Simulation summary

Crystal; Symmetry; System; experimental value; Functional; Remark; Result
SrPd₄O₈ (strontium palladium oxide); R3̄m, No. 166; -3% biaxial strain parallel to (0001); -; AM05; -; computed bandgap energy 0.00 eV
Sr₂ScNbO₆ (strontium scandium niobium oxide); Fm3̄m, No. 225; -; -; SevenNet-l3i5 (machine-learned potential); without LO-TO splitting; highest-frequency Γ mode without LO–TO splitting 822 cm-1
CsNa2AsO4; I-42m; -; -; DD-RSH-CAM; -; computed bandgap energy 7.57 eV
cobalt metal (Co); Pm3̄n, No. 223; -; Co (close-packed): saturation moment per atom = 1.7 μB; DFT-LDA; -; net magnetic moment μ 1.61 μB per atom
InGaS₃ (indium gallium sulfide); Cmc2₁, No. 36; -; -; r²SCAN+rVV10; -; orientationally averaged effective hole mass (harmonic average) 0.796 m₀
Ag₂POF₅; Imm2, No. 44; -; -; SevenNet-0+D3(BJ) (machine-learned potential); -; V/N 16.1 Å3/atom
Zr₃O (zirconium oxide); R3̄c, No. 167; -; volume = 17.83 Å³/atom (diffraction); vdW-DF2; -; V/N 19.1 Å3/atom
Mg₃SnSi₂O₈; C2/m, No. 12; -; -; hybrid DFT (HSE06); -; V/N 12.1 Å3/atom
barium hexafluoroiridate(IV) (BaIrF₆); R3̄m, No. 166; ε_[112̄0] = +3%, uniaxial; -; r²SCAN-L; -; "near-Fermi-level density of states (DOS, window half-width ≈ 0.2 eV) 0.741 states/eV per atom; DOS spin polarization near EF -99.19 %; highest spin magnetic moment among all atomic sites 0.675 μ_B"
C₈H₇BrSe₂; P1̄, No. 2; -; -; DD-r²SCANH; -; computed direct band gap 2.676 eV
TiCoRhSi (titanium cobalt rhodium silicide); Cmmm, No. 65; -1% biaxial strain parallel to (001); -; PET-OMat-S (machine-learned potential); -; V/N 12.7 Å3/atom
In2Ga3P5; Imm2; +0.8% biaxial strain in the (100) plane; -; hybrid DFT (HSE06); -; "lattice constant a 3.962 Å; b lattice parameter 20.16 Å; unit-cell parameter c 5.674 Å; volumetric mass density 4.352 g/cm^3; average distance from each atom to its closest neighbor 2.411 Å; shortest Ga–neighbor distance in the first coordination shell 2.375 Å"
In₂Tl₂Al₃Sb₇ (indium thallium aluminum antimonide); R3m, No. 160; -; -; PET-OMat-S (machine-learned potential); -; V/N 34.3 Å3/atom
Mn; P63/mmc; at 10 GPa, started as P63/mmc; Mn (I-43m) at ambient pressure: volume = 12.20 Å³/atom (diffraction); CHGNet 0.3.0 (machine-learned potential); -; V/N 10.2 Å3/atom
MoNi4; I4/m; -1.5% uniaxial strain along [110]; unstrained MoNi4 (I4/m): a = 5.72, c = 3.564 Å; DFT (r2SCAN); -; "unit-cell parameter c 3.551 Å; volumetric mass density 9.723 g/cm^3; average distance from each atom to its closest neighbor 2.497 Å; shortest Mo–neighbor distance in the first coordination shell 2.510 Å; first-shell Mo bond distance (max.) 2.536 Å; mean ε_trans 0.546 %"
CaVCrB₆ (calcium vanadium chromium boride); Imm2, No. 44; -1.6% biaxial strain parallel to (001); -; PET-OMAD-S (machine-learned potential); -; V/N 9.0 Å3/atom
KZn₂BO₃F₂; R32, No. 155; -; -; DFT (PBEsol); -; electron effective mass 0.55 m₀
lithium metaarsenite (LiAsO₂); P4/nmm, No. 129; -; -; RPA@r²SCAN; -; formation enthalpy -1.43 eV/atom
Fe-Ga-Tl compound Fe₆GaTl; P4/mmm, No. 123; -1.5% biaxial strain parallel to (001); -; DFT (PBEsol); -; computed bandgap energy 0.00 eV
Mg₂HfZrN₄ (magnesium hafnium zirconium nitride); P2/m, No. 10; -2% biaxial strain parallel to (001); -; DFT (PBEsol); doubtful; electron effective mass 0.32 m₀
Hf4Ru3Co; Pmmm; +1% biaxial strain in the (001) plane; -; DFT (PBEsol); -; "first-shell Co bond distance (max.) 2.785 Å; perpendicular strain ε⊥ along the (001) normal -0.968 %"
Ca2Sr2SiGe; P-4m2; -; -; vdW-DF-C09; -; "elastic modulus C33 74.53 GPa; elastic modulus C44 12.10 GPa; Poisson's ratio (Hill) 0.281; polycrystalline longitudinal sound velocity 4.403 km s⁻¹; polycrystalline transverse sound velocity 2.432 km s⁻¹; Debye temperature from elastic constants 251.9 K"
NpPd₂Si₂ (neptunium palladium silicide); I4/mmm, No. 139; +1.2% biaxial strain parallel to (110); -; DFT (PBEsol); not the ground state; "lattice constant a 4.006 Å; unit-cell parameter c 10.37 Å; volumetric mass density 10.10 g/cm^3; average distance from each atom to its closest neighbor 2.519 Å; shortest Si–neighbor distance in the first coordination shell 2.323 Å; first-shell Si bond distance (max.) 2.462 Å"
Lu-Ni-In compound LuNiIn₂; Cmcm, No. 63; -; -; DFT (r2SCAN); -; near-Fermi-level density of states (DOS, window half-width ≈ 0.2 eV) 0.390 states/eV per atom